Calculated properties

At the PET-OMat-S (machine-learned potential) level, Hf3TiC4 [Pmmm] shows a wavenumber of the lowest-lying optical phonon at the Brillouin zone centre (negative if imaginary) of 133.9 cm⁻¹.
At the r2SCAN meta-GGA level, Ca4TeSe3 [R-3m] shows a wavenumber of the lowest-lying optical phonon at the Brillouin zone centre (negative if imaginary) of 67.27 cm⁻¹, an ε∞ (isotropic average) of 5.340, an orientationally averaged refractive index in the long-wavelength limit of 2.311 and a ne − no of -0.012.
According to HSE06 hybrid DFT, CdZn2HgSeTe3 [Cm] (-1% biaxial strain in the (001) plane) has a calculated smallest direct gap of 1.125 eV, a strain energy of 1.038 meV atom⁻¹ and an avg. in-plane stress (+ = tension) of -0.551 GPa.
At the WC level, beta-HgS (remark: doubtful: the pseudopotential, basis or grid may have caused an error; without LO-TO splitting) shows a highest optical phonon frequency at Γ of 210 cm⁻¹. In the lab, HgS (F-43m) shows a highest zone-centre phonon of 177 cm⁻¹ (film, optical spectra).